Computed values

Task: estimate the r2SCAN meta-GGA result for cubic Gd3 Mg1 O1 in Pm-3m, No. 221 (remark: without scattering by electrons or spins; metallic, and in good metals electrons carry most of the heat; the lattice part leaves out scattering by electrons, so may be too high).
Answer: κ_lat along the a axis at 300 K from the phonon Boltzmann equation in r2SCAN 7.35 W/m·K, lattice thermal cond. κ_latt ∥ b (T = 300 K, r2SCAN, Boltzmann eq.) 7.35 W/m·K, c-axis κ_lat at 300 K from first-principles Boltzmann transport (r²SCAN) 7.35 W/m·K, mean κ_lat at 300 K with no phonon–isotope scattering (r2SCAN phonon BTE) 7.47 W/m·K and lattice thermal conductivity along the most conductive direction at 300 K (BTE, r2SCAN) 7.35 W/m·K

Task: estimate the r2SCAN meta-GGA result for tetragonal Ag2 Cu1 S4 Sb1 in I-42m, No. 121 (remark: without scattering by electrons).
Answer: κ_lat along the a axis at 300 K from the phonon Boltzmann equation in r2SCAN 1.04 W/m·K, lattice thermal cond. κ_latt ∥ b (T = 300 K, r2SCAN, Boltzmann eq.) 1.04 W/m·K, c-axis κ_lat at 300 K from first-principles Boltzmann transport (r²SCAN) 0.67 W/m·K, mean κ_lat at 300 K with no phonon–isotope scattering (r2SCAN phonon BTE) 0.92 W/m·K and lattice thermal conductivity along the most conductive direction at 300 K (BTE, r2SCAN) 1.04 W/m·K

Q: What does r2SCAN meta-GGA give for RbSmS2 in R-3m?
A: The κ_lat along the a axis at 300 K from the phonon Boltzmann equation in r2SCAN is 4.26 W/m·K, the lattice thermal cond. κ_latt ∥ b (T = 300 K, r2SCAN, Boltzmann eq.) is 4.26 W/m·K, the c-axis κ_lat at 300 K from first-principles Boltzmann transport (r²SCAN) is 2.34 W/m·K, the phonon mean free path at 50% cumulative lattice thermal conductivity at 300 K (BTE, r2SCAN) is 25.1 nm, the mean κ_lat at 300 K with no phonon–isotope scattering (r2SCAN phonon BTE) is 3.69 W/m·K and the 4-phonon to total scattering rate ratio for heat-carrying modes (phonon BTE, r2SCAN, 300 K) is 10.7 %.

Q: What does r2SCAN+rVV10 give for orthorhombic Sc2 Se2 Te1 in Immm, No. 71?
A: The κ_lat along the a axis at 300 K from the phonon Boltzmann equation in r2SCAN is 7.40 W/m·K, the lattice thermal cond. κ_latt ∥ b (T = 300 K, r2SCAN, Boltzmann eq.) is 7.60 W/m·K, the c-axis κ_lat at 300 K from first-principles Boltzmann transport (r²SCAN) is 4.40 W/m·K, the phonon mean free path at 50% cumulative lattice thermal conductivity at 300 K (BTE, r2SCAN) is 27.9 nm, the mean κ_lat at 300 K with no phonon–isotope scattering (r2SCAN phonon BTE) is 6.57 W/m·K and the 4-phonon to total scattering rate ratio for heat-carrying modes (phonon BTE, r2SCAN, 300 K) is 14.8 %.

Q: What does r2SCAN meta-GGA give for rhombohedral Pt2 Rb1 Se3 in R-3m, No. 166?
A: The κ_lat along the a axis at 300 K from the phonon Boltzmann equation in r2SCAN is 3.24 W/m·K, the lattice thermal cond. κ_latt ∥ b (T = 300 K, r2SCAN, Boltzmann eq.) is 3.24 W/m·K, the c-axis κ_lat at 300 K from first-principles Boltzmann transport (r²SCAN) is 0.45 W/m·K, the phonon mean free path at 50% cumulative lattice thermal conductivity at 300 K (BTE, r2SCAN) is 27.1 nm, the mean κ_lat at 300 K with no phonon–isotope scattering (r2SCAN phonon BTE) is 2.40 W/m·K and the 4-phonon to total scattering rate ratio for heat-carrying modes (phonon BTE, r2SCAN, 300 K) is 11.4 %.

Task: estimate the r2SCAN meta-GGA result for diamond-cubic germanium.
Answer: κ_lat along the a axis at 300 K from the phonon Boltzmann equation in r2SCAN 62.39 W/m·K, lattice thermal cond. κ_latt ∥ b (T = 300 K, r2SCAN, Boltzmann eq.) 62.39 W/m·K, c-axis κ_lat at 300 K from first-principles Boltzmann transport (r²SCAN) 62.39 W/m·K, phonon mean free path at 50% cumulative lattice thermal conductivity at 300 K (BTE, r2SCAN) 355.3 nm, mean κ_lat at 300 K with no phonon–isotope scattering (r2SCAN phonon BTE) 70.80 W/m·K and 4-phonon to total scattering rate ratio for heat-carrying modes (phonon BTE, r2SCAN, 300 K) 8.2 %
In the lab, Ge (Fd-3m) shows a thermal conductivity of 0.6 W/(cm K), or 60 W/(m K) (diamond, 300 K) and a thermal conductivity of 60 W/(m K) (bulk).

Task: estimate the r2SCAN+rVV10 result for cubic In5 Na1 S8 in F-43m, No. 216.
Answer: κ_lat along the a axis at 300 K from the phonon Boltzmann equation in r2SCAN 1.80 W/m·K, lattice thermal cond. κ_latt ∥ b (T = 300 K, r2SCAN, Boltzmann eq.) 1.80 W/m·K, c-axis κ_lat at 300 K from first-principles Boltzmann transport (r²SCAN) 1.80 W/m·K, phonon mean free path at 50% cumulative lattice thermal conductivity at 300 K (BTE, r2SCAN) 31.4 nm, mean κ_lat at 300 K with no phonon–isotope scattering (r2SCAN phonon BTE) 1.80 W/m·K and 4-phonon to total scattering rate ratio for heat-carrying modes (phonon BTE, r2SCAN, 300 K) 13.0 %

Task: estimate the r2SCAN meta-GGA result for orthorhombic As2 K2 Pd1 in Cmcm, No. 63.
Answer: κ_lat along the a axis at 300 K from the phonon Boltzmann equation in r2SCAN 0.69 W/m·K, lattice thermal cond. κ_latt ∥ b (T = 300 K, r2SCAN, Boltzmann eq.) 0.69 W/m·K, c-axis κ_lat at 300 K from first-principles Boltzmann transport (r²SCAN) 1.01 W/m·K, phonon mean free path at 50% cumulative lattice thermal conductivity at 300 K (BTE, r2SCAN) 15.1 nm, mean κ_lat at 300 K with no phonon–isotope scattering (r2SCAN phonon BTE) 0.80 W/m·K and 4-phonon to total scattering rate ratio for heat-carrying modes (phonon BTE, r2SCAN, 300 K) 11.4 %

Q: What does r2SCAN+rVV10 give for ilmenite-type NaNbO3 in R-3?
A: The κ_lat along the a axis at 300 K from the phonon Boltzmann equation in r2SCAN is 6.75 W/m·K, the lattice thermal cond. κ_latt ∥ b (T = 300 K, r2SCAN, Boltzmann eq.) is 6.75 W/m·K, the c-axis κ_lat at 300 K from first-principles Boltzmann transport (r²SCAN) is 3.32 W/m·K, the phonon mean free path at 50% cumulative lattice thermal conductivity at 300 K (BTE, r2SCAN) is 26.1 nm, the mean κ_lat at 300 K with no phonon–isotope scattering (r2SCAN phonon BTE) is 5.61 W/m·K and the 4-phonon to total scattering rate ratio for heat-carrying modes (phonon BTE, r2SCAN, 300 K) is 6.9 %.

Q: What does r2SCAN meta-GGA give for tetragonal Mn1 O6 Sb1 Sr2 in I4/m, No. 87 (remark: without scattering by spins)?
A: The κ_lat along the a axis at 300 K from the phonon Boltzmann equation in r2SCAN is 4.69 W/m·K, the lattice thermal cond. κ_latt ∥ b (T = 300 K, r2SCAN, Boltzmann eq.) is 4.69 W/m·K, the c-axis κ_lat at 300 K from first-principles Boltzmann transport (r²SCAN) is 3.84 W/m·K, the mean κ_lat at 300 K with no phonon–isotope scattering (r2SCAN phonon BTE) is 4.41 W/m·K and the lattice thermal conductivity along the most conductive direction at 300 K (BTE, r2SCAN) is 4.69 W/m·K.

Q: What does r2SCAN+rVV10 give for tetragonal Sr1 Te5 Th2 in I4/mcm, No. 140?
A: The κ_lat along the a axis at 300 K from the phonon Boltzmann equation in r2SCAN is 0.70 W/m·K, the lattice thermal cond. κ_latt ∥ b (T = 300 K, r2SCAN, Boltzmann eq.) is 0.70 W/m·K, the c-axis κ_lat at 300 K from first-principles Boltzmann transport (r²SCAN) is 0.27 W/m·K, the phonon mean free path at 50% cumulative lattice thermal conductivity at 300 K (BTE, r2SCAN) is 6.1 nm, the mean κ_lat at 300 K with no phonon–isotope scattering (r2SCAN phonon BTE) is 0.56 W/m·K and the 4-phonon to total scattering rate ratio for heat-carrying modes (phonon BTE, r2SCAN, 300 K) is 19.4 %.

Q: What does r2SCAN+rVV10 give for cadmium germanium diphosphide chalcopyrite?
A: The κ_lat along the a axis at 300 K from the phonon Boltzmann equation in r2SCAN is 14.25 W/m·K, the lattice thermal cond. κ_latt ∥ b (T = 300 K, r2SCAN, Boltzmann eq.) is 14.25 W/m·K, the c-axis κ_lat at 300 K from first-principles Boltzmann transport (r²SCAN) is 13.69 W/m·K, the phonon mean free path at 50% cumulative lattice thermal conductivity at 300 K (BTE, r2SCAN) is 321.7 nm, the mean κ_lat at 300 K with no phonon–isotope scattering (r2SCAN phonon BTE) is 14.59 W/m·K and the 4-phonon to total scattering rate ratio for heat-carrying modes (phonon BTE, r2SCAN, 300 K) is 12.6 %.
In the lab, it shows a thermal conductivity of 11 W/(m K) (chalcopyrite, 300 K) and a thermal conductivity of 0.11 W/(cm K) (polycrystal, 298.2 K, n-type, stoichiometric).

Task: estimate the r2SCAN+rVV10 result for Mg2Cd3TeS4 in I-4m2.
Answer: κ_lat along the a axis at 300 K from the phonon Boltzmann equation in r2SCAN 5.04 W/m·K, lattice thermal cond. κ_latt ∥ b (T = 300 K, r2SCAN, Boltzmann eq.) 5.04 W/m·K, c-axis κ_lat at 300 K from first-principles Boltzmann transport (r²SCAN) 1.84 W/m·K, phonon mean free path at 50% cumulative lattice thermal conductivity at 300 K (BTE, r2SCAN) 29.1 nm, mean κ_lat at 300 K with no phonon–isotope scattering (r2SCAN phonon BTE) 4.07 W/m·K and 4-phonon to total scattering rate ratio for heat-carrying modes (phonon BTE, r2SCAN, 300 K) 20.7 %

Q: What does r2SCAN meta-GGA give for LaMg2ZnP3 in P63/mmc?
A: The κ_lat along the a axis at 300 K from the phonon Boltzmann equation in r2SCAN is 10.40 W/m·K, the lattice thermal cond. κ_latt ∥ b (T = 300 K, r2SCAN, Boltzmann eq.) is 10.40 W/m·K, the c-axis κ_lat at 300 K from first-principles Boltzmann transport (r²SCAN) is 4.26 W/m·K, the phonon mean free path at 50% cumulative lattice thermal conductivity at 300 K (BTE, r2SCAN) is 43.6 nm, the mean κ_lat at 300 K with no phonon–isotope scattering (r2SCAN phonon BTE) is 8.62 W/m·K and the 4-phonon to total scattering rate ratio for heat-carrying modes (phonon BTE, r2SCAN, 300 K) is 6.3 %.

Q: What does r2SCAN meta-GGA give for K2PbIn2O6 in C2/m?
A: The κ_lat along the a axis at 300 K from the phonon Boltzmann equation in r2SCAN is 6.07 W/m·K, the lattice thermal cond. κ_latt ∥ b (T = 300 K, r2SCAN, Boltzmann eq.) is 5.80 W/m·K, the c-axis κ_lat at 300 K from first-principles Boltzmann transport (r²SCAN) is 2.50 W/m·K, the phonon mean free path at 50% cumulative lattice thermal conductivity at 300 K (BTE, r2SCAN) is 32.5 nm, the mean κ_lat at 300 K with no phonon–isotope scattering (r2SCAN phonon BTE) is 4.68 W/m·K and the 4-phonon to total scattering rate ratio for heat-carrying modes (phonon BTE, r2SCAN, 300 K) is 6.6 %.

Q: What does r2SCAN meta-GGA give for perovskite sodium metaantimonate in Pnma, No. 62?
A: The κ_lat along the a axis at 300 K from the phonon Boltzmann equation in r2SCAN is 8.03 W/m·K, the lattice thermal cond. κ_latt ∥ b (T = 300 K, r2SCAN, Boltzmann eq.) is 8.12 W/m·K, the c-axis κ_lat at 300 K from first-principles Boltzmann transport (r²SCAN) is 8.88 W/m·K, the phonon mean free path at 50% cumulative lattice thermal conductivity at 300 K (BTE, r2SCAN) is 28.2 nm, the mean κ_lat at 300 K with no phonon–isotope scattering (r2SCAN phonon BTE) is 8.39 W/m·K and the 4-phonon to total scattering rate ratio for heat-carrying modes (phonon BTE, r2SCAN, 300 K) is 12.2 %.

Q: What does r2SCAN meta-GGA give for monoclinic Al1 In1 Te3 in Cc, No. 9?
A: The κ_lat along the a axis at 300 K from the phonon Boltzmann equation in r2SCAN is 2.62 W/m·K, the lattice thermal cond. κ_latt ∥ b (T = 300 K, r2SCAN, Boltzmann eq.) is 1.93 W/m·K, the c-axis κ_lat at 300 K from first-principles Boltzmann transport (r²SCAN) is 3.02 W/m·K, the phonon mean free path at 50% cumulative lattice thermal conductivity at 300 K (BTE, r2SCAN) is 75.0 nm, the mean κ_lat at 300 K with no phonon–isotope scattering (r2SCAN phonon BTE) is 2.49 W/m·K and the 4-phonon to total scattering rate ratio for heat-carrying modes (phonon BTE, r2SCAN, 300 K) is 11.0 %.

Q: What does r2SCAN meta-GGA give for cubic perovskite barium tin oxide?
A: The κ_lat along the a axis at 300 K from the phonon Boltzmann equation in r2SCAN is 8.42 W/m·K, the lattice thermal cond. κ_latt ∥ b (T = 300 K, r2SCAN, Boltzmann eq.) is 8.42 W/m·K, the c-axis κ_lat at 300 K from first-principles Boltzmann transport (r²SCAN) is 8.42 W/m·K, the phonon mean free path at 50% cumulative lattice thermal conductivity at 300 K (BTE, r2SCAN) is 15.6 nm, the mean κ_lat at 300 K with no phonon–isotope scattering (r2SCAN phonon BTE) is 8.51 W/m·K and the 4-phonon to total scattering rate ratio for heat-carrying modes (phonon BTE, r2SCAN, 300 K) is 12.0 %.
In experiments on BaSnO3 (Pm-3m), the thermal conductivity is 9.7 W/(m K) (ceramic, 298 K, 95% dense, laser flash) and the thermal conductivity is 9.7 W/(m K) (polycrystal, 95% dense, 295 K, from thermal diffusivity and heat capacity).

Q: What does r2SCAN meta-GGA give for Al4GeO8 in C2/m?
A: The κ_lat along the a axis at 300 K from the phonon Boltzmann equation in r2SCAN is 16.35 W/m·K, the lattice thermal cond. κ_latt ∥ b (T = 300 K, r2SCAN, Boltzmann eq.) is 41.37 W/m·K, the c-axis κ_lat at 300 K from first-principles Boltzmann transport (r²SCAN) is 20.23 W/m·K, the phonon mean free path at 50% cumulative lattice thermal conductivity at 300 K (BTE, r2SCAN) is 50.9 nm, the mean κ_lat at 300 K with no phonon–isotope scattering (r2SCAN phonon BTE) is 27.35 W/m·K and the 4-phonon to total scattering rate ratio for heat-carrying modes (phonon BTE, r2SCAN, 300 K) is 2.6 %.

Task: estimate the r2SCAN meta-GGA result for defect chalcopyrite zinc selenogallate in I-4, No. 82.
Answer: κ_lat along the a axis at 300 K from the phonon Boltzmann equation in r2SCAN 7.80 W/m·K, lattice thermal cond. κ_latt ∥ b (T = 300 K, r2SCAN, Boltzmann eq.) 7.80 W/m·K, c-axis κ_lat at 300 K from first-principles Boltzmann transport (r²SCAN) 10.78 W/m·K, phonon mean free path at 50% cumulative lattice thermal conductivity at 300 K (BTE, r2SCAN) 110.2 nm, mean κ_lat at 300 K with no phonon–isotope scattering (r2SCAN phonon BTE) 9.07 W/m·K and 4-phonon to total scattering rate ratio for heat-carrying modes (phonon BTE, r2SCAN, 300 K) 7.7 %

Task: estimate the r2SCAN+rVV10 result for orthorhombic Cl5 Gd1 K2 in Pnma, No. 62 (remark: without scattering by spins).
Answer: κ_lat along the a axis at 300 K from the phonon Boltzmann equation in r2SCAN 0.71 W/m·K, lattice thermal cond. κ_latt ∥ b (T = 300 K, r2SCAN, Boltzmann eq.) 1.13 W/m·K, c-axis κ_lat at 300 K from first-principles Boltzmann transport (r²SCAN) 0.75 W/m·K, mean κ_lat at 300 K with no phonon–isotope scattering (r2SCAN phonon BTE) 0.87 W/m·K and lattice thermal conductivity along the most conductive direction at 300 K (BTE, r2SCAN) 1.13 W/m·K

Task: estimate the r2SCAN+rVV10 result for tetragonal Ag1 Ga1 Mg2 Se4 in I-42m, No. 121.
Answer: κ_lat along the a axis at 300 K from the phonon Boltzmann equation in r2SCAN 2.44 W/m·K, lattice thermal cond. κ_latt ∥ b (T = 300 K, r2SCAN, Boltzmann eq.) 2.44 W/m·K, c-axis κ_lat at 300 K from first-principles Boltzmann transport (r²SCAN) 2.27 W/m·K, phonon mean free path at 50% cumulative lattice thermal conductivity at 300 K (BTE, r2SCAN) 55.9 nm, mean κ_lat at 300 K with no phonon–isotope scattering (r2SCAN phonon BTE) 2.42 W/m·K and 4-phonon to total scattering rate ratio for heat-carrying modes (phonon BTE, r2SCAN, 300 K) 24.8 %

Q: What does r2SCAN+rVV10 give for orthorhombic Cu3 Nb1 Se2 Te2 in Cmm2, No. 35?
A: The κ_lat along the a axis at 300 K from the phonon Boltzmann equation in r2SCAN is 5.52 W/m·K, the lattice thermal cond. κ_latt ∥ b (T = 300 K, r2SCAN, Boltzmann eq.) is 5.40 W/m·K, the c-axis κ_lat at 300 K from first-principles Boltzmann transport (r²SCAN) is 5.19 W/m·K, the phonon mean free path at 50% cumulative lattice thermal conductivity at 300 K (BTE, r2SCAN) is 84.4 nm, the mean κ_lat at 300 K with no phonon–isotope scattering (r2SCAN phonon BTE) is 5.46 W/m·K and the 4-phonon to total scattering rate ratio for heat-carrying modes (phonon BTE, r2SCAN, 300 K) is 8.9 %.

Task: estimate the r2SCAN meta-GGA result for tetragonal Be1 O7 Si2 Sr2 in P-42_1m, No. 113.
Answer: κ_lat along the a axis at 300 K from the phonon Boltzmann equation in r2SCAN 5.03 W/m·K, lattice thermal cond. κ_latt ∥ b (T = 300 K, r2SCAN, Boltzmann eq.) 5.03 W/m·K, c-axis κ_lat at 300 K from first-principles Boltzmann transport (r²SCAN) 4.30 W/m·K, phonon mean free path at 50% cumulative lattice thermal conductivity at 300 K (BTE, r2SCAN) 41.3 nm, mean κ_lat at 300 K with no phonon–isotope scattering (r2SCAN phonon BTE) 4.82 W/m·K and 4-phonon to total scattering rate ratio for heat-carrying modes (phonon BTE, r2SCAN, 300 K) 6.0 %